First-principles data

As measured, K0.30MoO3 (alloy, C2/m) has a Debye temperature of 320 K (calorimetric, low-temperature specific heat). With PBE, we obtain for K3Mo10O30 (space group C2/m) a longitudinal sound velocity of 4.39 km s⁻¹, a speed of sound (shear) of 2.57 km s⁻¹ and a Debye temperature TD of 295 K.
When BiIO4 (Pca21) is measured, a = 5.658, b = 11.039, c = 5.748 Å (296 K, diffraction, on the paper's own axes). With PBEsol, we obtain for BiIO4 (space group Pca21) a lattice constant a of 5.596 Å, a lattice parameter b of 11.028 Å and a cell length c of 5.685 Å.
As measured, Ba3MgNb2O9 (P-3m1) has a = 5.775, c = 7.088 Å (1:2 ordered hexagonal perovskite). With PBE0, we obtain for 1:2 ordered perovskite Ba3MgNb2O9 a lattice constant a of 5.769 Å and a cell length c of 7.082 Å.
When Sc5Sn3 (P63/mcm) is measured, the volume is 22.85 Å³/atom (diffraction). Calculations on Sc5Sn3 (space group P63/mcm) with vdW-DF3-opt2 yield a V/N of 23 A^3/atom.
Experimentally, AgMg (Pm-3m) has a = 3.305 Å (CsCl type (B2)). With r2SCAN, we obtain for B2 AgMg (space group Pm-3m) a lattice constant a of 3.299 Å.
With HSE06, we obtain for Cu3PS4 (space group Pmn21) (on the r2SCAN structure) a computed minimum direct band gap of 2.35 eV.
In the lab, Cu2Rb2S4Ti (P42/mcm) shows a volume of 22.95 Å³/atom (153 K, diffraction). With RPBE, we obtain for Cu2Rb2S4Ti (space group P42/mcm) a V/N of 25 A^3/atom.
When AsMn (P63/mmc) is measured, the saturation moment per atom is 1.7 μB (NiAs type). With B3LYP, we obtain for NiAs-type AsMn a total magnetic moment per atom of 2.0 μ_B/atom.
As measured, S3SnZr (Pnma) has a highest zone-centre phonon of 331.5 cm⁻¹ (single crystal, 5 K, Raman). Calculations on S3SnZr (space group Pnma) with BEEF-vdW (remark: without LO-TO splitting) yield a maximum zone-center phonon frequency (no LO-TO splitting) of 320 cm^-1.
When CaMn2O4 (Pbcm) is measured, the volume is 10.64 Å³/atom (2 K, diffraction). With RPBE, we obtain for marokite (CaMn2O4) a V/N of 12 A^3/atom.
Calculations on La2S5Zr (space group Pnma) with rVV10 yield a formation energy from the elements of -2.1 eV atom⁻¹.
When Na2Te (Fm-3m) is measured, the volume is 32.42 Å³/atom (diffraction). Calculations on Na2Te (space group Fm-3m) with optB86b-vdW yield a V/N of 32 A^3/atom.
In the lab, YAlO3 (P63/mmc) shows a volume of 12.34 Å³/atom (diffraction). Calculations on YAlO3 (space group Pnma) with vdW-DF-cx yield a V/N of 10 A^3/atom.
Experimentally, PbTe3Tl4 (I4/mcm) has a band gap of 0.19 eV (tetragonal, single crystal, ellipsometry / UV-vis diffuse reflectance). With r2SCAN0, we obtain for PbTe3Tl4 (space group I4/mcm) a computed minimum direct band gap of 1.22 eV.
Calculations on rhombohedral Br6Cs4Pb with vdW-DF2 yield a formation energy from the elements of -1.7 eV atom⁻¹.
As measured, Zr (P63/mmc) has a bulk modulus of 94.9 GPa (298 K). With HSE06+D3, we obtain for alpha-Zr (space group P63/mmc) a bulk elastic modulus of 106 GPa.
Experimentally, BaWO4 (I41/a) has a bulk modulus of 52 GPa (scheelite, 300 K, powder x-ray diffraction under pressure). With LAK, under hydrostatic pressure, we obtain for scheelite-type BaWO4 (space group I41/a) a bulk elastic modulus of 67 GPa.
With PBE, we obtain for Na2O7Ti3 (space group P21/m) a lattice constant a of 8.650 Å, a lattice parameter b of 3.813 Å, a cell length c of 9.231 Å and a unit-cell angle β of 101.67 degrees.
With LAK, we obtain for CuRbS3Zr (space group Cmcm) a V/N of 23 A^3/atom.
In the lab, FeO3Tm (Pnma) shows a volume of 11.10 Å³/atom (diffraction). With PBEsol, we obtain for FeO3Tm (space group Pnma) a V/N of 11 A^3/atom.
With BLYP, we obtain for alpha-Bi2O5Se (remark: of the electrons alone, at long wavelengths) an index of refraction of 2.17 and a refractive index anisotropy (Δn) of 0.172.
In the lab, Al2Ca3O12Si3 (Ia-3d) shows a bulk modulus of 168.4 GPa (grossular garnet, 298 K, adiabatic, Brillouin scattering). With optB88-vdW, we obtain for Al2Ca3O12Si3 (space group Ia-3d) a bulk elastic modulus of 162 GPa.
Experimentally, O7Re2 (P212121) has a formation enthalpy of -300 kcal/mol, or -1.45 eV/atom (298 K). Calculations on O7Re2 (space group P212121) with r2SCAN+rVV10, corrected for spin-orbit coupling yield a formation energy from the elements of -1.6 eV atom⁻¹.
With revPBE, we obtain for Ba2BiInSe5 (space group Cmc21) a formation energy from the elements of -1.2 eV atom⁻¹.
Measurements on Os2Si3 (Pbcn) find a band gap of 2.3 eV (direct, approximate). With PBE+D3, we obtain for Os2Si3 (space group Pbcn) a computed minimum direct band gap of 0.85 eV.
Experiment gives Rh2CuSn (Fm-3m) a volume of 14.51 Å³/atom (diffraction). Calculations on Heusler Rh2CuSn (space group Fm-3m) with optB86b-vdW yield a V/N of 15 A^3/atom.
With B3LYP, we obtain for T′-CuNd2O4 (space group I4/mmm) a formation energy from the elements of -2.8 eV atom⁻¹.
Experiment gives Ir2Nd (Fd-3m) a = 7.605 Å (C15 Cu2Mg type). With LAK, we obtain for Ir2Nd (space group Fd-3m) a lattice constant a of 7.731 Å.
Experimentally, AlP (F-43m) has a zone-centre TO phonon of 54.6 meV, or 440 cm⁻¹ (300 K). With LDA, we obtain for zinc-blende AlP (space group F-43m) (remark: without LO-TO splitting) a maximum zone-center phonon frequency (no LO-TO splitting) of 440 cm^-1.
In experiments on CMgO3 (R-3c), the static permittivity is 8.1 (298 K). With r2SCAN, we obtain for calcite-type CMgO3 a static εr of 6.
In experiments on LaSb (Fm-3m), the formation enthalpy is -70.8 kcal/mol (NaCl type). With LDA, we obtain for rock-salt LaSb (space group Fm-3m) a formation energy from the elements of -1.3 eV atom⁻¹.
When Ba2BiFeS5 (Pnma) is measured, a = 12.096, b = 8.893, c = 8.824 Å (orthorhombic Pnma, powder, 300 K, synchrotron XRPD Rietveld, on the paper's own axes). With PBE+U, we obtain for Ba2BiFeS5 (space group Pnma) a lattice constant a of 12.260 Å, a lattice parameter b of 8.914 Å and a cell length c of 9.102 Å.